Calculated properties

rev-vdW-DF2 run on SrMn₂As₂ in P3̄m1 finished: atomic volume = 22 Å³/atom
rVV10 run on full-Heusler Ni₂TiSn finished: atomic volume = 15 Å³/atom [measured: volume 14.11 Å³/atom (diffraction)]
revPBE+D3 run on rhombohedral Bi₂Te₃ in R3̄m finished: atomic volume = 33 Å³/atom [measured: volume 33.87 Å³/atom (diffraction)]
PET-MAD (a learned potential that was trained on r²SCAN), at its own relaxed structure and not DFT's run on tetragonal WSi₂ finished: atomic volume = 13 Å³/atom [measured: volume 13.48 Å³/atom (diffraction)]